Simulation summary

TiNbNi [Ima2] was studied in vdW-DF3-opt2, where its calculated band gap equals 0.00 eV.
Ti3Zn2Cd [Cmmm] was studied in HSE06 hybrid DFT, where its net spin moment equals 0.53 μB/atom.
Within DFT (PBEsol), BaCdOSe [P63mc] (biaxially strained by +1.5% in the (0001) plane, cell otherwise fixed) (remark: without LO-TO splitting) is found to have a maximum zone-center phonon frequency (no LO-TO splitting) of 489 1/cm.
Cu2CdSnS2Se2 [C2] (-0.75% isotropic strain within the (001) plane) was studied in HSE06 hybrid DFT, where its calculated band gap equals 0.95 eV.
Zr2HfNbSe8 [C2/m] was studied in HSE06 hybrid DFT, where its density of states within about 0.4 eV of the Fermi energy equals 0.296 states/eV per atom.
Within HSE06 hybrid DFT, In2BP3 [I-4m2] (-2.4% isotropic strain within the (001) plane) is found to have a calculated lowest direct band-gap energy E_dir of 0.966 eV.
Within optPBE-vdW, Mg2La4TlGaN2 [I4/mmm] is found to have a formation energy from the elements of -0.79 eV atom⁻¹.
RbNbTe3 [Cmc21] was studied in DFT (PBEsol), where its density equals 5.687 g/cm3, its avg. NN distance r_NN equals 2.867 Å, its a-axis length equals 7.877 Å, its cell parameter along the b axis equals 13.17 Å, its c-axis lattice parameter equals 6.319 Å and its first-shell ⟨d⟩ at the Te site equals 2.763 Å.
InGaAl3P5 [Imm2] (-1% isotropic strain within the (001) plane) was studied in r2SCAN meta-GGA, where its a-axis length equals 3.888 Å, its cell parameter along the b axis equals 3.888 Å, its c-axis lattice parameter equals 28.08 Å, its density equals 3.289 g/cm3, its avg. NN distance r_NN equals 2.382 Å and its shortest bond length from P to its first coordination sphere equals 2.361 Å.
KCd4Sb3 [P4/mmm] was studied in r²SCAN+SOC, where its volume equals 31.2 Å3/atom.
Mg4SnS5 [Immm] was studied in PET-OMAD-S (machine-learned potential), where its volume equals 18.7 Å3/atom.
Within r2SCAN meta-GGA, Co2FeAl [Fm-3m] (biaxially strained by -3% in the (001) plane, cell otherwise fixed) is found to have a density of states within about 0.2 eV of the Fermi energy of 0.202 states/eV per atom, a mean Fermi speed of 7.720 10⁵ m/s, a spin polarisation in the vicinity of the Fermi level of 78.98 %, a maximum site-projected spin moment of 2.901 μB, an energy relative to the unstrained structure of 31.30 meV atom⁻¹ and a mean in-plane stress σ_∥ (positive = tensile) of -15.99 GPa. When CoFe0.5Al0.5 (Pm-3m) is measured, the ordered moment is 2.68 μB (film, 10 nm, for Fe, 300 K, XMCD sum rules).
Within DFT (PBEsol), Ti5VNiPd [Pmm2] (biaxially strained by +4.5% in the (100) plane, cell otherwise fixed) is found to have a density of states within about 0.2 eV of the Fermi energy of 1.263 states/eV per atom and a mean in-plane stress σ_∥ (positive = tensile) of 13.21 GPa.
Within DFT-LDA, Ba4Ge2SeS7 [P1] (same cell size and shape as Ba4Si2SeS7) is found to have a calculated lowest direct band-gap energy E_dir of 2.019 eV.
Sc2TiRh3 [Cmmm] was studied in HSE06 hybrid DFT, where its volume equals 15.9 Å3/atom.
Within r2SCAN meta-GGA, Zr2Ti2AsSb [I4mm] is found to have a density of 6.867 g/cm3, an avg. NN distance r_NN of 2.769 Å, an a-axis length of 3.874 Å, a c-axis lattice parameter of 15.30 Å and an average distance from the As site to its 9 nearest neighbors of 2.775 Å.
Within r²SCAN+D3(BJ)-ATM, LuNbS4 [I41/a] is found to have an electron effective mass of 0.86 mₑ.
Within r²SCAN+D3(BJ), HgB2C8N8 [P-3m1] (+1.5% isotropic strain within the (0001) plane) is found to have an energy relative to the unstrained structure of 0.944 meV atom⁻¹ and a mean in-plane stress σ_∥ (positive = tensile) of 0.619 GPa.
Within PET-MAD-S 1.6 (machine-learned potential), Au2Cu2TiS4 [I-42m] is found to have a formation energy from the elements of -0.55 eV atom⁻¹.
Within mTASK, Cd2Si2AsP3 [C2] is found to have an electron effective mass of 0.35 mₑ.
Within r²SCAN+rVV10, Hf2TaS3Te3 [P3m1] is found to have a formation energy from the elements of -1.17 eV atom⁻¹.
Within r²SCAN+D3(BJ)-ATM, ScAl2F9 [P-3m1] is found to have a highest Γ-point phonon frequency of the simulation cell of 743.0 1/cm and a mixing energy relative to AlF3 and ScF3 in the Pm-3m structure of 5.183 meV atom⁻¹.
Within Hartree-Fock, Ga4NP2As [Cm] is found to have a calculated lowest direct band-gap energy E_dir of 6.275 eV.
Within PET-OMat-S (machine-learned potential), Ta2PtGa3 [R-3m] (same cell size and shape as Ta2PtCu3) is found to have a minimum optical phonon frequency ω_min at the Γ point (imaginary modes negative) of 46.76 1/cm.